| Crystal | Space group | Theory | Result | observed |
|---|---|---|---|---|
| Ag8F28Sc4Zn3Zr | No. 1 | HSE06 | theoretical least direct gap 3.27 eV | - |
| HfGeTe4 | Cmc21 | HSE06 | theoretical least direct gap 0.76 eV | - |
| BiO6VZn2 | No. 2 | HSEsol | theoretical least direct gap 4.17 eV; theoretical band gap with spin-orbit coupling 4.07 eV; density 6.35 g/cm³; energy above competing phases 7 meV/atom | band gap = 2.4 eV (powder, diffuse reflectance) |
| As2Ba2Zn | No. 72 | HSE06 | theoretical least direct gap 1.33 eV; theoretical band gap with spin-orbit coupling 1.11 eV | - |
| ordered Ta0.5Nb0.5O2 | No. 88 | HSE06 | theoretical least direct gap 1.63 eV; density 8.03 g/cm³; energy above competing phases 55 meV/atom | - |
| ScGaN2 | Pmc21 | HSE06 | theoretical least direct gap 3.73 eV | - |
| AgAsSe | No. 62 | HSE06 | theoretical least direct gap 0.10 eV; theoretical band gap with spin-orbit coupling 0.00 eV | - |
| CsTe2O6 | R-3m | HSE06 | theoretical least direct gap 1.79 eV; theoretical band gap with spin-orbit coupling 1.76 eV; density 5.69 g/cm³; energy above competing phases -83 meV/atom | band gap = 1.36 eV (powder, diffuse reflectance) |